Computed values

Q: What does r2SCAN give for Ca6Pd2N in P21/c?
A: The shear modulus is 17.3 GPa, the Young's modulus is 44.8 GPa, the Poisson ratio is 0.30, the density is 3.26 g/cm³, the hydrostatic bulk modulus is 37.0 GPa and the universal anisotropy index is 0.47.

Q: What does r2SCAN give for BaSbF₅ in Pbcm, No. 57?
A: The shear modulus is 17.9 GPa, the Young's modulus is 44.7 GPa, the Poisson ratio is 0.25, the density is 4.79 g/cm³, the hydrostatic bulk modulus is 29.8 GPa and the universal anisotropy index is 0.63.

Q: What does r2SCAN give for InAl2N3 in Cc?
A: The shear modulus is 101 GPa, the Young's modulus is 256 GPa, the Poisson ratio is 0.27, the density is 4.90 g/cm³, the hydrostatic bulk modulus is 184 GPa and the universal anisotropy index is 1.2.

Task: estimate the r2SCAN result for Bi₆MgO₄(PO₄)₄ in P1̄, No. 2.
Answer: shear modulus 38.0 GPa, Young's modulus 96.6 GPa, Poisson ratio 0.27, density 6.96 g/cm³, hydrostatic bulk modulus 68.8 GPa and universal anisotropy index 1.2

Q: What does r2SCAN give for Y₃ScMg₄ in P4/mmm, No. 123?
A: The shear modulus is 27.9 GPa, the Young's modulus is 69.5 GPa, the Poisson ratio is 0.25, the density is 3.19 g/cm³, the hydrostatic bulk modulus is 45.8 GPa and the universal anisotropy index is 2.6.

Q: What does r2SCAN+U give for SrMn(PO₄)₂ in P3̄, No. 147?
A: The shear modulus is 49.7 GPa, the Young's modulus is 119 GPa, the Poisson ratio is 0.20, the density is 3.90 g/cm³, the hydrostatic bulk modulus is 64.5 GPa and the universal anisotropy index is 0.64.

Task: estimate the r2SCAN result for YbFe2Ge2 in I4/mmm.
Answer: shear modulus 45.1 GPa, Young's modulus 116 GPa, Poisson ratio 0.29, density 8.62 g/cm³, hydrostatic bulk modulus 90.7 GPa and universal anisotropy index 0.78
Measurements on it find a bulk modulus of 161 GPa (powder, 295 K, synchrotron XRD in a diamond anvil cell to 53 GPa).

Q: What does r2SCAN give for CoPtSi₄ in P4/mmm, No. 123?
A: The shear modulus is 59.7 GPa, the Young's modulus is 161 GPa, the Poisson ratio is 0.35, the density is 7.20 g/cm³, the hydrostatic bulk modulus is 178 GPa and the universal anisotropy index is 0.76.